Compound, Space group, Case, Functional, Remark, Average volume per atom [Å³/atom], lab value
Ti₆CuGa₂, P-62m, -, PBEsol, -, 16, -
CS₂, P4₂/mnm, -, PBEsol+D3, -, 25, -
C₃₆H₃₀Se₆, P-1, -, HSE06+D3, -, 11, -
Ag₂InSbSe₄, Cmme, -, r²SCAN, -, 23, -
ordered Sn₀.₅Si₆.₅C, P-42m, -, MACE-MPA-0 (machine-learned potential), -, 18, -
Fe2MnPdNi4, P4/mmm, -, PBEsol, -, 11, -
CdHg₄S₂Se₃, Imm2, -, PET-MAD-S 1.6 (machine-learned potential), -, 28, -
Pt₆Te₅S, R32, -, LDA, -, 20, -
HfTaW2C4, C2/m, -0.8% biaxial strain in the (001) plane, PET-OMat-S (machine-learned potential), -, 11, -
C₄H₈N₃O₄P, P1, external pressure of 1.5 GPa, HSE06+D3, -, 9, "C4H8N3O4P (P1) at ambient pressure: volume = 9.61 Å³/atom (293 K, diffraction)"
Ni₃C, P6₃22, +1.5% biaxial strain parallel to (10-10), r²SCAN, -, 10, -
NiCu3O6, Cmmm, -, PBEsol, doubtful, 10, -